Computed values

PBEsol run on Pb5Se4Te (1 0 0) (Immm), thickness t = 8.7 Å finished: valence band maximum below the vacuum level = 4.45 eV
HSE06 run on STO (SrTiO3) (P2_1/m), (0 1 0) face, thickness t = 5.8 Å finished: valence band maximum below the vacuum level = 6.10 eV; vs measured: SrTiO3 (cubic perovskite, Pm-3m): ionisation energy = 7.5 eV ((001) face, photoelectron spectroscopy)
HSE06 run on Hg4CdSTe4 (1 0 0) (Imm2), thickness t = 6.8 Å finished: valence band maximum below the vacuum level = 5.53 eV
r2SCAN+D4 run on Ba4SbBiO (1 0 0) (I4mm), thickness t = 10.4 Å finished: valence band maximum below the vacuum level = 2.25 eV
r2SCAN+rVV10 run on Ni3Ca2O8 (1 1 0) (C2/m), thickness t = 15.0 Å finished: valence band maximum below the vacuum level = 5.43 eV
vdW-DF2 run on InTe (R-3m), sheet, 2 layers finished: valence band maximum below the vacuum level = 5.49 eV
LDA run on InSb (P42/mnm), (001) surface, 11.6 Å film finished: valence band maximum below the vacuum level = 4.69 eV; vs measured: InSb (F-43m): ionisation energy = 4.77 eV (photothreshold)
HISS run on Ge6SnSe8, 2D sheet finished: valence band maximum below the vacuum level = 6.03 eV
PBEsol run on indium(III) oxide (In2O3) (R-3), (11-20) face, thickness t = 11.1 Å finished: valence band maximum below the vacuum level = 6.80 eV; vs measured: In2O3 (Ia-3): ionisation energy = 8.15 eV
PBEsol run on Al2GaInO6 (0 0 1) (C2/c), thickness t = 7.8 Å finished: valence band maximum below the vacuum level = 6.68 eV
HSE06 run on Cd3Mg2Te5 (1 0 0) (I-4m2), thickness t = 4.6 Å finished: valence band maximum below the vacuum level = 6.09 eV
r2SCAN+rVV10 run on CdCaBaAs2 (1 0 0) (Cmc2_1), thickness t = 8.8 Å finished: valence band maximum below the vacuum level = 3.87 eV
r2SCAN+D4 run on BiSbSeTe2 (R-3m), 2D sheet, 1L nanosheet (remark: doubtful) finished: valence band maximum below the vacuum level = 5.30 eV
LDA run on sodium hexachloropalladate(IV) (Na2PdCl6) (R-3), 2D sheet, 1L nanosheet finished: valence band maximum below the vacuum level = 7.90 eV
GAM run on AlBiSe (P21/m), sheet, 1 layer finished: valence band maximum below the vacuum level = 4.14 eV
HSE06 run on zinc metatitanate (ZnTiO3) (Cmc2_1), (0 1 0) face, thickness t = 13.7 Å finished: valence band maximum below the vacuum level = 7.07 eV
HSE12 run on ScYRb2S4, thin film exposing the (11-20) face, thickness: approx. 8 Å finished: valence band maximum below the vacuum level = 5.25 eV
MS1 run on LaAl3O6 (C2/c), (001) surface, 10.9 Å film finished: valence band maximum below the vacuum level = 6.02 eV
r²SCAN run on SnHf2S5Se, neutral vacant Hf site (next to 6 S) in a sheet, 27 atoms/cell (remark: doubtful) finished: valence band maximum below the vacuum level = 6.46 eV
r²SCAN run on ZrTl2Se3 (0 1 0) (P2_1/m), thickness t = 4.0 Å finished: valence band maximum below the vacuum level = 5.73 eV
r2SCAN+D4 run on Ga2SeS (P2/m), 2D sheet, 2-layer finished: valence band maximum below the vacuum level = 5.86 eV
PBEsol run on BiLi9Sb2 (0 0 1) (Immm), thickness t = 13.9 Å finished: valence band maximum below the vacuum level = 3.71 eV
HISS run on CoCuS2 (11-20) (R-3m), thickness t = 8.3 Å finished: valence band maximum below the vacuum level = 6.48 eV
r2SCAN+rVV10 run on SrNiF4 (Cmc21), (010) surface, 7.2 Å film (remark: not the ground state) finished: valence band maximum below the vacuum level = 6.21 eV
HSE06 run on lithium ytterbium oxide (LiYbO2), thin film exposing the (001) face, thickness: approx. 7 Å (remark: 4f levels left out) finished: valence band maximum below the vacuum level = 5.08 eV
vdW-DF3-opt1 run on ZrO2 (C2/m), (010) surface, 11.8 Å film finished: valence band maximum below the vacuum level = 6.69 eV
N12-SX run on InAl2NAs2 (P3m1), (11-20) surface, 3.9 Å film finished: valence band maximum below the vacuum level = 5.57 eV
r²SCAN run on LuBiO3 (R3c), (11-20) surface, 8.8 Å film finished: valence band maximum below the vacuum level = 5.91 eV
PBEsol+D3 run on GaInTe2 (P3m1), 2D sheet, 2-layer (remark: doubtful) finished: valence band maximum below the vacuum level = 4.74 eV
optPBE-vdW run on Hf2TiS4Se2 (C2/m), sheet, 1 layer finished: valence band maximum below the vacuum level = 5.92 eV
PBEsol run on monoclinic aluminum niobate (0 0 1), thickness t = 6.2 Å finished: valence band maximum below the vacuum level = 6.89 eV
r2SCAN+rVV10 run on ZnK4Sb2 (11-20) (R-3m), thickness t = 11.9 Å finished: valence band maximum below the vacuum level = 3.09 eV